Computed values

infinite-layer SrFeO2 (P4/mmm), P substituting for O, 12.5% P by DFT (PBE) -> c-axis lattice parameter 3.663 Å, average distance from the dopant site to its 2 nearest neighbors 2.154 Å, volume change per atom 10.01 %
Ta1 W1 (Cmmm, #65), (100) surface plane, film thickness 14.4 Å by r2SCAN meta-GGA -> density of states within about 0.2 eV of the Fermi energy 0.896 states/eV per atom
ScAlO3 (R3c), (11-20) surface, 5.1 Å film by SevenNet-l3i5 (machine-learned potential) -> surface energy 1.33 J/m²
Co (Fm-3m), (111) surface, 4.0 Å film by LDA (VWN) -> density of states within about 0.2 eV of the Fermi energy 0.797 states/eV per atom, spin polarization near the Fermi level -54.40 %, max. atomic spin moment ms 1.683 μ_B
Mo1 S3 Te1 W1, two-dimensional structure by rSCAN (remark: doubtful) -> ionization potential 5.92 eV
Pd1 Pt1 Si2 (Pmc2₁, #26) by DFT-LDA -> lowest optical phonon frequency at Γ (imaginary shown as negative) 54.01 cm-1
Al1 In1 N3 Sc1 (P3m1, #156), carbon incorporated on the nitrogen sublattice (site 5 of 6), 1/24 substitution by DFT (PBE) -> a 3.144 Å, c-axis lattice parameter 15.51 Å, average distance from the dopant site to its 6 nearest neighbors 2.264 Å, volume change per atom 0.486 %
Ca3 Ge1 O1 (Imma, #74) by MACE-MPA-0 (machine-learned potential) -> mean atomic volume 21.7 Å³/atom; vs experiment: Ca3 Ge1 O1 (Pm-3m): volume = 21.14 Å³/atom (diffraction)
As1 Ga2 In2 N3 (Cm, #8) by DFT (PBE) -> density of states within about 0.4 eV of the Fermi energy 0.120 states/eV per atom
Hf1 S3 Se1 Sn1 (P3m1, #156), neutral sulfur-on-tin antisite defect, 24-atom supercell, referenced to the pure elements by DFT (PBE) (remark: doubtful: it includes the strain energy of another functional's geometry) -> energy of formation 2.99 eV
ordered PbSe₀.₇₅S₀.₂₅ (Pm3̄m, #221) by DFT (PBE) -> crystal density 7.750 g/cm^3, mean nearest-neighbor separation 3.086 Å, a 6.173 Å, S–neighbour distance averaged over the 6 closest atoms 3.086 Å, Se–neighbour distance averaged over the 6 closest atoms 3.086 Å
TaMoO4 (P21/c), (001) surface, 5.0 Å film by r2SCAN meta-GGA -> density of states within about 0.2 eV of the Fermi energy 0.506 states/eV per atom